Simulation summary

We ran DFT-PBEsol on the (100) surface of Mn2As (space group P4/nmm) (8.9 Å film) and found that its nearest-neighbor distance averaged over all atoms is 2.407 Å, its film thickness t from the outermost nuclear positions is 7.234 Å and its minimum distance between any two atoms is 2.380 Å.
We ran PBE+D3(BJ) on the (11-20) surface of wurtzite ZnTe (space group P63mc) (6.4 Å film) and found that its electron affinity χ is 3.2 eV. Experiment gives ZnTe (F-43m) an electron affinity of 3.53 eV.
We ran PBE+D3(BJ) on ZnCd2Cl6 (space group C2/m, monoclinic) (remark: doubtful) and found that its orientationally averaged effective hole mass (harmonic average) is 1.730 m0.
When a phosphorus atom occupying an oxygen lattice site in Ge2N2O (space group Cm, monoclinic) (substituted fraction x = 1/6) is calculated with AM05, the total spin magnetic moment of the cell is 1 Bohr magnetons and the maximum atom-resolved spin moment is 0.351 Bohr magnetons.
When a neutral Ti vacancy in C15 TiCo2 (space group Fd-3m) (24-atom cell, Co-rich) is calculated with DFT-PBEsol, the formation energy is 2.1 eV.
When Pd2GeSi (100) (space group P21, monoclinic) (4.9-Å-thick slab) is calculated with DFT-PBE (remark: doubtful: it includes the strain energy of another functional's geometry), the γ_surf is 0.6 J m-2.
When neutral interstitial hydrogen in rutile MgF2 (space group P42/mnm, tetragonal) (simulation box of 24 atoms) is calculated with HSE06@PBE, the theoretical HOMO-LUMO energy gap ΔEHL is 4.025 eV, the total spin magnetic moment of the cell is 1 Bohr magnetons and the maximum atom-resolved spin moment is 0.250 Bohr magnetons.
When MoTiS2Se2 (space group P-6m2, hexagonal) is calculated with MS2, the DOS within ~0.4 eV of EF is 0.349 states/eV per atom.
When the (010) surface of orthorhombic NiGe (space group Pnma) (3.5 Å film) is calculated with DFT-PBE, the γ_surf is 1.2 J m-2.
We ran PBE+D3(BJ) on a neutral Mg-on-Sn antisite (site 1 of 2) in MgSn2O3 (space group P21/m) (24-atom cell, from the pure elements) and found that its formation energy is -1.9 eV.
When GaAlInSbAs2 (space group C2, monoclinic) is calculated with PET-OMAD-S+D3(BJ) (machine-learned potential), the Voigt–Reuss–Hill shear modulus is 25.94 GPa, the Young's modulus (Voigt–Reuss–Hill average) is 68.04 GPa, the maximum phonon frequency at Γ (simulation cell) is 340.8 cm-1, the excess enthalpy over a mechanical mixture of Imm2 InAl2SbAs2 and Imm2 InGa2SbAs2 is 2.093 meV atom⁻¹, the Hill-averaged Poisson ratio is 0.311 and the theoretical Vickers hardness (Hv, empirical model) is 3.918 GPa.
When a bromine atom occupying a sulfur lattice site (site 4 of 4) in 6R-TaS2 (substituted fraction x = 1/16) is calculated with r2SCAN+rVV10, the unit-cell edge length a is 3.349 Å, the c-axis lattice parameter is 36.58 Å, the average bond length at the dopant site (3 nearest neighbors) is 2.699 Å and the atomic volume change ΔΩ/Ω0 is 1.991 %.
When TaCrO4 (100) (space group Cmmm, orthorhombic) (6.5-Å-thick slab) is calculated with PET-OMat-S (machine-learned potential), the γ_surf is 1.6 J m-2.
When spinel Co2MgO4 is calculated with DFT-PBE, the atomic volume is 10 Å³/atom.
We ran RPBE on anti-CdI2-type Ta2C (remark: doubtful: it includes the strain energy of another functional's geometry) and found that its ΔEf is -0.6 eV atom⁻¹. In the lab, it shows a formation enthalpy of -203 kJ/mol, or -0.7013 eV/atom (298 K).
We ran SevenNet-0 (machine-learned potential) on CrNaSe2 (11-20) (space group R-3m, rhombohedral) (7.4-Å-thick slab) and found that its γ_surf is 0.5 J m-2.
When an oxygen atom occupying a nitrogen lattice site (site 2 of 3) in TiZrHfN3 (space group C2, monoclinic) (substituted fraction x = 1/15) is calculated with SevenNet-l3i5 (machine-learned potential), the ΔE_sub is -1.4 eV.
We ran DFT-PBEsol on ScLiO2 (001) (space group P41212, tetragonal) (6.6-Å-thick slab) and found that its γ_surf is 1.3 J m-2.
We ran DFT-PBEsol on a neutral Ge vacancy (site 2 of 2) in Ge3SiO8 (space group C2) (24-atom cell) and found that its theoretical widest gap in the density of states around EF is 1.954 eV and its theoretical HOMO-LUMO energy gap ΔEHL is 1.183 eV.
When neutral antisite selenium on the tungsten sublattice (site 2 of 2) in MoW2NbSe8 (space group Pmm2, orthorhombic) (24-atom cell, chemical potentials of the pure elements) is calculated with rSCAN (remark: doubtful: it includes the strain energy of another functional's geometry), the formation energy is 5.4 eV.
We ran DFT-PBE on a (111) film of Ti (about 14 Å thick, with Mo for the outermost Ti) and found that its DOS within ~0.2 eV of EF is 1.569 states/eV per atom.
We ran DFT (LDA) on CaF2-type CoSi2 and found that its unit-cell edge length a is 5.274 Å, its theoretical density is 5.210 g/cc, its nearest-neighbor distance averaged over all atoms is 2.284 Å and its mean nearest-neighbour (NN) distance of cobalt for a coordination number of 8 is 2.284 Å. Measurements on it find a = 5.365 Å (fluorite, 298 K) and a density of 4.94 g/cm³ (cubic, theoretical density).
When InAlSc4N6 (space group Cmmm, orthorhombic) is calculated with B3LYP, the theoretical bandgap is 2.0 eV.
We ran HSEsol on 4H-Ge (0001) (19.7-Å-thick slab passivated with hydrogen) and found that its electron affinity χ is 3.9 eV.